Task: estimate the DFT-PBEsol result for BaFe2P2 [I4/mmm] (-2% biaxial strain in the (100) plane).
Answer: lattice parameter c 11.89 Å, crystallographic density Dx 6.096 g/cc, mean nearest-neighbor separation 2.387 Å, minimum first-shell distance around Fe 2.168 Å, longest Fe–X distance (X = first-shell neighbor) 2.196 Å and ε⊥ (normal to the (100) plane) 1.311 %
Experimentally, unstrained BaFe2P2 (I4/mmm) has c = 12.422 Å (single crystal, single-crystal X-ray diffraction).

Task: estimate the PET-OMat-S (machine-learned potential) result for ZrFe6Si6 [Cmmm] (+1.5% uniaxial strain along [1-100]).
Answer: strain energy Es 1.559 meV per atom and uniaxial stress (tension positive) 2.659 GPa

Q: What does DFT (LDA) give for tetragonal Nb4N3 (-2.4% biaxial strain in the (001) plane, other dimensions held)?
A: The mean nearest-neighbor separation is 2.109 Å, the minimum first-shell distance around N is 2.109 Å and the longest N–X distance (X = first-shell neighbor) is 2.143 Å.

Q: What does PBE+D3(BJ) give for In2NAs [Pmn21] (+3.6% biaxial strain in the (001) plane) (remark: without LO-TO splitting)?
A: The top zone-centre optical mode is 459 cm^-1.

Task: estimate the DFT-PBEsol result for TmNiSb [F-43m].
Answer: volume per atom 20.5 Å3/atom
In the lab, it shows a volume of 20.26 Å³/atom (diffraction).

Q: What does DFT-PBE give for Pb3Ti2SnO9 [Pm]?
A: The volume per atom is 14.6 Å3/atom.

Task: estimate the DFT-PBEsol result for MoP [P-6m2].
Answer: volume per atom 14.1 Å3/atom
Experimentally, it has a volume of 14.35 Å³/atom (diffraction).

Task: estimate the DFT-r2SCAN result for Zr4Co7Ge6 [Im-3m] (-0.5% uniaxial strain along [001]).
Answer: mean density of states in a window of roughly ±0.4 eV centred on EF 0.435 states/eV per atom, strain energy Es 0.258 meV per atom and uniaxial stress (tension positive) -1.224 GPa

Task: estimate the SevenNet-0 (machine-learned potential) result for ZrNbMn [Imma] (remark: doubtful: it relaxed to a cell whose proportions differ from the given one's by over 8%).
Answer: modulus of rigidity (Hill average) 26.52 GPa and E_VRH 75.48 GPa

Q: What does DFT (LDA) give for PbCaZr2O6 [I-42m]?
A: The E_f is -3.32 eV atom⁻¹.

Task: estimate the DFT-PBEsol result for CdMgSSe [P3m1] (+1.5% biaxial strain in the (0001) plane).
Answer: volume per atom 25.7 Å3/atom

Task: estimate the PET-OMat-S (machine-learned potential) result for A15 Nb3Sn [Pm-3n].
Answer: volume per atom 18.9 Å3/atom
In the lab, it shows a volume of 18.49 Å³/atom (diffraction).

Q: What does DFT-PBEsol give for Cu2CoSnS4 [Fmm2] (-1% biaxial strain in the (001) plane)?
A: The largest local spin magnetic moment μ_spin is 1.838 μB, the strain energy Es is 1.116 meV per atom and the mean in-plane stress σ∥ (positive = tensile) is -0.897 GPa.

Q: What does PET-OMAD-S (machine-learned potential) give for LiPbAlAs2 [Pmmm]?
A: The E_f is -0.02 eV atom⁻¹.

Task: estimate the r2SCAN+rVV10 result for Se [P3121] (remark: doubtful: it includes the strain energy of another functional's geometry).
Answer: total energy with respect to the P3221 structure 0.04 meV per atom

Task: estimate the DFT-PBEsol result for Co2SiGe [Pmc21].
Answer: E_f -0.38 eV atom⁻¹